When zinc-blende SeZn in F-43m, cubic (+2% [001] uniaxial strain) is calculated with WC, the hole effective mass (harmonic mean over directions) is 0.207 m_0, the E_strain is 1.144 meV/atom and the σ (uniaxial, tension positive) is 0.939 GPa. Experimentally, unstrained SeZn (zincblende, F-43m) has a hole mass of 0.6 m_e (300 K).
When C3Ta2Zr in I4/mmm, tetragonal is calculated with GGA-PBEsol, the phonon contribution to the basal-plane electrical resistivity at room temperature is 20.88 micro-ohm cm, the phonon resistivity ρph parallel to c at room temperature is 16.14 micro-ohm cm, the electron-phonon coupling strength λ is 0.685 and the 300 K electron mean free path is 5.023 nm.
When CuIrTiW in P4mm, tetragonal is calculated with WC, the DOS near EF (about ±0.2 eV) is 0.727 states/eV per atom and the average band velocity magnitude at EF is 2.509 10⁵ m/s.
We ran WC on AgCuAl2 in P3m1 and found that its average band velocity magnitude at EF is 8.604 10⁵ m/s.
When Al2AsInP2 in P3m1, trigonal is calculated with WC, the electron effective mass is 0.34 m_0.
When D022-Ga3Ti (biaxially strained by -0.5% in the (001) plane) is calculated with GGA-PBEsol, the phonon contribution to the basal-plane electrical resistivity at room temperature is 10.71 micro-ohm cm, the phonon resistivity ρph parallel to c at room temperature is 12.11 micro-ohm cm, the electron-phonon coupling strength λ is 0.205 and the 300 K electron mean free path is 13.49 nm.
We ran GGA-PBEsol on NaP3 in R-3m, rhombohedral (remark: without LO-TO splitting) and found that its highest Γ-point phonon frequency is 744 1/cm.
We ran PW91 on BCNbV in R3m, rhombohedral and found that its DOS near EF (about ±0.2 eV) is 0.473 states/eV per atom and its average band velocity magnitude at EF is 3.711 10⁵ m/s.
When Cu2Sb2Sr in P-3m1, trigonal is calculated with PBE+D3(BJ) (remark: doubtful: it includes the strain energy of another functional's geometry), the formation energy is -0.23 eV per atom.
When LiZnP in F-43m (at 8 GPa) is calculated with GGA-PBEsol, the lowest zone-center optical phonon frequency (negative if imaginary) is 276.1 1/cm, the orientation-averaged phonon thermal conductivity at room temperature is 22.81 W m-1 K-1 and the mean κ_lat of the monoisotopic crystal at room temperature is 23.71 W m-1 K-1.
When antifluorite Li2Te in Fm-3m, cubic is calculated with r²SCAN, the hole effective mass (harmonic mean over directions) is 0.501 m_0.
When zinc-blende BeSe in F-43m (at 12 GPa) is calculated with GW (G₀W₀@PBE), the computed bandgap energy is 3.43 eV. Experiment gives BeSe (adamantine, F-43m) at ambient pressure a band gap of 4.3 eV (300 K).
When B3 BeS (+0.5% [110] uniaxial strain) is calculated with PET-OMAD-S (machine-learned potential), the mean atomic volume is 14.2 A^3/atom.
When zinc-blende CdSe (biaxially strained by +1.6% in the (111) plane) is calculated with GGA-PBEsol, the unit cell dimension a is 6.126 Å, the mass density is 5.532 g/cm^3, the mean nearest-neighbour (NN) spacing is 2.643 Å, the min. Cd–1NN distance is 2.643 Å, the first-shell Cd bond distance (max.) is 2.657 Å and the strain along the (111) plane normal is -1.435 %. When unstrained CdSe (zincblende, F-43m) is measured, a = 6.08 Å (300 K) and the density is 5.74 g/cm³ (300 K).
We ran GGA-PBEsol on Al2Cu3LaO6 in C2/m, monoclinic and found that its formation energy is -2.09 eV per atom.
We ran r²SCAN on lonsdaleite (C) in P6_3/mmc, hexagonal and found that its mass density is 3.518 g/cm^3, its mean nearest-neighbour (NN) spacing is 1.538 Å, its unit cell dimension a is 2.505 Å, its c-axis lattice parameter is 4.172 Å and its mean C-site bond distance (CN = 4) is 1.544 Å. In experiments on it, a = 2.518, c = 4.183 Å (polycrystal, XRD Rietveld refinement). In experiments on C (graphite, P63/mmc), the density is 2.25 g/cm³ (fibre).
We ran PET-OMat-S (machine-learned potential) on zinc-blende InP in F-43m, cubic (-0.75% [001] uniaxial strain) and found that its orientation-averaged phonon thermal conductivity at room temperature is 66.39 W m-1 K-1, its basal-plane (⊥ c) lattice thermal conductivity at room temperature is 65.53 W m-1 K-1, its c-axis phonon thermal conductivity κph at room temperature is 68.12 W m-1 K-1 and its mean κ_lat of the monoisotopic crystal at room temperature is 66.97 W m-1 K-1. As measured, InP (F-43m) has a thermal conductivity of 0.68 W/(cm K) (300 K, n-type). As measured, unstrained InP (cubic, F-43m) has a thermal conductivity of 70 W/(m K). As measured, unstrained InP (zincblende, F-43m) has a thermal conductivity of 68 W/(m K) (298 K).
When Ag2LiSi in Fm-3m, cubic is calculated with DFT-LDA, the mean atomic volume is 14.2 A^3/atom.
We ran r²SCAN on bcc Mo (at 2.5 gigapascals) and found that its mean atomic volume is 15.5 A^3/atom. As measured, Mo (Im-3m) at ambient pressure has a volume of 15.58 Å³/atom (diffraction).
We ran PET-OMAD-S (machine-learned potential) on Ba-I (at 1.5 gigapascals) and found that its vL (polycrystal) is 1.837 km s⁻¹, its speed of sound (shear waves, polycrystal) is 0.580 km s⁻¹ and its θD from elastic constants is 53.36 K. Experimentally, Ba (Im-3m) at ambient pressure has a longitudinal speed of sound of 2080 m/s (295 K), a transverse speed of sound of 1160 m/s (295 K) and a Debye temperature of 110 K (approximate value).
When MgCN2 in R-3m (+2.4% biaxial strain in the (0001) plane) is calculated with GGA-PBEsol, the computed bandgap energy is 3.82 eV.
When Ir6NbV in Fm-3m, cubic is calculated with GGA-PBEsol, the bulk modulus B is 351 GPa.
We ran GW (G₀W₀@LDA) on ordered In0.5Al0.5P in P-4m2, tetragonal (-2.4% [100] uniaxial strain) and found that its computed minimum direct band gap is 2.303 eV. When In0.5Al0.5P (zincblende random alloy, F-43m) is measured, the smallest direct gap is 2.6 eV (film, low-temperature optical absorption).
When ordered Zn0.25Hg0.75Se in P-43m, cubic is calculated with revPBE+D3, the computed bandgap energy is 0.00 eV.
When AlB2-type B2Y (biaxially strained by +1.5% in the (10-10) plane, cell otherwise fixed) is calculated with PET-MAD-S 1.6 (machine-learned potential), the E_strain is 6.340 meV/atom and the mean in-plane normal stress in the tension-positive convention is 5.349 GPa.
We ran r²SCAN on KTaO3 in Pm-3m (-3.6% biaxial strain in the (001) plane, other dimensions held) and found that its E_strain is 65.30 meV/atom and its mean in-plane normal stress in the tension-positive convention is -24.67 GPa.
We ran HSE06@PBE on antifluorite Na2Se in Fm-3m and found that its computed bandgap energy is 2.93 eV.
We ran GGA-PBE on Ca2Ge in Fm-3m, cubic and found that its bulk modulus B is 35 GPa.
We ran optB88-vdW on C2LaNi in Amm2, orthorhombic and found that its DOS near EF (about ±0.2 eV) is 0.513 states/eV per atom and its average band velocity magnitude at EF is 2.934 10⁵ m/s.
When zinc-blende GaP (at 1.5 gigapascals) is calculated with GGA-PBE, the electron effective mass is 0.32 m_0. As measured, GaP (F-43m) has an electron mass of 0.334 m_e (n-type, cyclotron mass, B along [110], pulsed-field cyclotron resonance).
When AsBGaSb in R3m, rhombohedral is calculated with GGA-PBE, the hole effective mass (harmonic mean over directions) is 0.133 m_0.
When CaLi in Pm-3m is calculated with r²SCAN, the DOS near EF (about ±0.2 eV) is 0.830 states/eV per atom, the average band velocity magnitude at EF is 6.152 10⁵ m/s, the shear modulus (VRH average) is 8.52 GPa, the polycrystalline Young's modulus (Hill) is 21.83 GPa, the second-order elastic constant C11 is 24.16 GPa and the second-order elastic constant C12 is 12.85 GPa.